First-principles data

compound & symmetry & system & experiment & functional & remark & result \\
\hline
intermetallic Co₃Cu₄ & R3̄m, rhombohedral & Ni incorporated on the Co sublattice (site 2 of 2), 16.7% Ni-doped & - & r²SCAN & - & N(E) within ~0.4 eV of E_F 0.599 states/eV per atom; spin polarization near E_F -50.71 %; cell spin magnetic moment 9.311 Bohr magnetons; maximum spin magnetic moment on a single atom 1.911 Bohr magnetons \\
intermetallic BaCu₂Al₃ & Cmcm, orthorhombic & - & - & PBEsol & - & N(E) within ~0.4 eV of E_F 0.290 states/eV per atom \\
AcSbOSe2 & P4/nmm & sheet, 2 layers & - & r2SCAN+D3(BJ) & - & mean nearest-neighbour distance 2.579 angstrom; distance between the outermost atomic planes 25.96 angstrom; mean layer spacing 14.52 angstrom \\
iridium tin selenide (IrSnSe) & P2₁/c, monoclinic & Sb incorporated on the Sn sublattice, 1 in every 12 substituted & - & r²SCAN & - & calculated largest gap near E_F 0.418 eV; calculated HOMO-LUMO energy gap ΔE_HL 0.000 eV \\
sodium calcium cobalt hydride (NaCaCoH₆) & F4̄3m, cubic & - & - & HSE06 & - & calculated energy gap 4.49 eV \\
calcium lead hafnium oxide (CaPbHf₂O₆) & Imm2, orthorhombic & neutral Ca antisite on the Pb site, pure-element reservoirs, 40-atom supercell & - & SevenNet-l3i5 (machine-learned potential) & - & ΔE_f -4.05 eV \\
Te₃Se₄ & C2/m, monoclinic & neutral Te-site vacancy (site 2 of 2), cell size N_atoms = 35 & - & optPBE-vdW & doubtful: the k-points may have missed a band edge, or a crossing of bands & calculated HOMO-LUMO energy gap ΔE_HL 0.040 eV \\
BiTeCl & P6₃mc, hexagonal & - & BiTeCl (P63mc): electron mass = 0.191 m_e (doped, in the basal plane, Shubnikov-de Haas oscillations) & LDA & - & effective mass of electrons 0.20 m₀ \\
Bi₂OS₂ & Ibam, orthorhombic & Sb incorporated on the Bi sublattice, 1 in every 12 substituted & - & r²SCAN & - & energy of substitution 0.12 eV \\
graphite (C) & P6₃/mmc, hexagonal & substitutional Be (site 1 of 2), 1 in every 48 substituted & - & MS0 & - & calculated HOMO-LUMO energy gap ΔE_HL 0.000 eV \\
Bi2CuO4 & P4/ncc & Cl substituting for O, 1 in 16 & - & r2SCAN+D4 & not the ground state; doubtful: it includes the strain energy of another functional's geometry & energy of substitution 1.90 eV \\
MgGaAlSe₂STe & P1, triclinic & - & - & SCAN+rVV10 & - & E_form -0.94 eV atom⁻¹ \\